Simulation summary

| Formula | Space group | Case | Functional | Remark | Volume per atom [Å3/atom] | experimental value |
|---|---|---|---|---|---|---|
| B2NP | No. 115 | +2% biaxial strain in the (001) plane | DFT-PBEsol | - | 8.9 | - |
| Mg4ZnO5 | Immm | -2% biaxial strain in the (010) plane | PET-OMat-S (machine-learned potential) | - | 9.5 | - |
| NbPd2Al | No. 123 | - | HISS | - | 15.0 | - |
| AgSeO3 | No. 11 | +3% biaxial strain in the (001) plane | MACE-MPA-0 (machine-learned potential) | - | 14.2 | - |
| ScAgZn2 | No. 225 | - | DFT-r2SCAN | - | 16.4 | - |
| Cu3AsS4 | No. 215 | +1% uniaxial strain along [110] | DFT-PBEsol | - | 17.9 | unstrained Cu3AsS4 (Pmn21): volume 18.37 Å³/atom (diffraction) |
| CdPb5Se6 | No. 12 | - | DFT-r2SCAN | - | 28.4 | - |
| ε-Ag3Sn | Pmmn | - | r2SCAN+SOC | - | 18.8 | volume 18.49 Å³/atom (diffraction) |
| Li2Ga2S3Se | No. 5 | - | DFT-PBEsol | - | 20.5 | - |
| TiVMo2N2 | No. 44 | - | DFT-r2SCAN | - | 11.4 | - |
| Ba2SrMn2O8 | No. 166 | -1.5% biaxial strain in the (0001) plane | DFT-r2SCAN | - | 14.8 | - |
| manganese carbodiimide | No. 166 | - | DFT-HSE06 | - | 11.7 | - |
| ordered AlAs0.5Sb0.5 | No. 156 | - | LDA+SOC | - | 25.5 | - |
| Cs2Na2SeTe | No. 99 | - | DFT-r2SCAN | - | 37.1 | - |
| La2CoRh2Ni | No. 12 | - | DFT-PBEsol | - | 16.8 | - |
| La2Ta3NbRu6 | No. 107 | - | DFT-PBEsol | - | 17.5 | - |
| 4H-Ge | P63/mmc | +3.6% biaxial strain in the (11-20) plane | DFT-r2SCAN | - | 24.2 | unstrained Ge (Fd-3m): volume 22.63 Å³/atom (298 K, diffraction) |
| Ca6Se3O2 | C2/m | -1% biaxial strain in the (001) plane | DFT-PBEsol | - | 21.8 | - |
| LaLu2Ag | No. 99 | - | DFT-r2SCAN | - | 28.3 | - |
| CsPt2Se3 | No. 166 | - | DFT (LDA) | - | 26.9 | - |
| Na3InI2Cl4 | No. 2 | - | DFT-HSE06 | - | 30.0 | - |
| Cd5Se4Te | R3m | - | DFT (LDA) | - | 28.7 | - |
| Mg2OS | No. 59 | at 2 GPa | DFT-PBEsol | - | 13.5 | - |
| CuSnAs2 | No. 122 | - | MACE-MPA-0 (machine-learned potential) | - | 24.8 | - |
| Ta2V4CN2 | C2 | - | r2SCAN+SOC | - | 11.5 | - |
| Ta4ZnC2S | No. 187 | - | r2SCAN+SOC | - | 13.9 | - |
| MgCd2Zn3Te6 | No. 8 | - | DFT-r2SCAN | - | 31.6 | - |
| Li5PO | No. 123 | - | SCAN | - | 11.0 | - |
| K2Na2ZrS3Se | No. 8 | - | DFT-PBEsol | doubtful: the cells may differ in a second way, such as a distortion that only some of them made, so their differences needn't come from the stated change | 34.7 | - |
| Zr3CN2 | P-3m1 | - | PET-OMAD-S (machine-learned potential) | - | 12.1 | - |
| Ni3SnN | No. 221 | - | SevenNet-l3i5 (machine-learned potential) | - | 11.9 | - |
| Nb2Fe3Sn2 | No. 160 | - | DFT-r2SCAN | - | 15.5 | - |